| Compound | Symmetry | System | Theory | Volume [Å³/atom] | experiment |
|---|---|---|---|---|---|
| ZnNiSb2F16 | P-1 | - | r2SCAN+rVV10 | 14 | - |
| Dy5Pd2Al | I4/mcm | - | r²SCAN | 25 | - |
| KSi3P3 | Pmn21 | - | r2SCAN+rVV10 | 23 | - |
| magnesium indium selenide | Imma | - | HSE06+D3 | 25 | - |
| tetragonal barium magnesium disilicate | - | - | r²SCAN | 15 | - |
| brannerite-type cadmium metavanadate | - | - | r2SCAN+rVV10 | 12 | volume 12.01 Å³/atom (diffraction) |
| LaPtZn | Pnma | - | r²SCAN | 21 | - |
| CeRuB2 | Pnma | - | GGA-PBE | 13 | - |
| cesium hexachlorogermanate | Fm-3m | - | r2SCAN+rVV10 | 29 | volume 29.56 Å³/atom (diffraction) |
| half-Heusler ThRhSb | - | - | r2SCAN+rVV10 | 25 | - |
| Cd5O2(OH)6 | R-3m | - | r2SCAN+rVV10 | 11 | - |
| NiPtSn2 | Pnnm | - | r²SCAN | 19 | - |
| Ac3Au2Si2 | C2/m | - | r²SCAN | 28 | - |
| ZrNiSiAs | P4/nmm | - | r²SCAN | 16 | - |
| sodium orthonitrate | P21 | - | r²SCAN | 11 | - |
| ThV2Al20 | Fd-3m | - | r²SCAN | 16 | - |
| W2CO2 | P-6m2 | - | r²SCAN | 12 | - |
| anatase TiO2 | I41/amd | - | r²SCAN | 11 | volume 12.01 Å³/atom (diffraction) |
| CsK3S4 | P-3m1 | - | r2SCAN+rVV10 | 32 | - |
| 3R-tantalum diselenide | - | - | rev-vdW-DF2 | 22 | TaSe2 (P63/mmc): volume 21.75 Å³/atom (diffraction) |
| Lu2MgOs | Fm-3m | - | r2SCAN+rVV10 | 20 | - |
| La2YGaO6 | R-3 | - | r²SCAN | 14 | - |
| NaAg | Fd-3m | - | r2SCAN+rVV10 | 20 | - |
| Tb2W2Si2C | C2/m | - | GGA-PBEsol | 17 | - |
| LuAuSn | P-6m2 | treated as non-magnetic | r2SCAN+rVV10 | 22 | LuAuSn (F-43m): volume 23.58 Å³/atom (diffraction) |
| delafossite AgRhO2 | R-3m | - | r²SCAN | 13 | - |
| WSe2 | P-62c | - | optB86b-vdW | 22 | WSe2 (P63/mmc): volume 20.15 Å³/atom (diffraction) |
| Ca2AgSi | Imma | - | r²SCAN | 25 | - |
| InHfS2 | R-3m | - | r²SCAN | 25 | - |
| SmPdCu4 | R3m | - | BEEF-vdW | 16 | - |
| LiYZrTe4 | P3m1 | - | r2SCAN+D4 | 30 | - |
| NaTaN2 | R-3m | - | r²SCAN | 12 | - |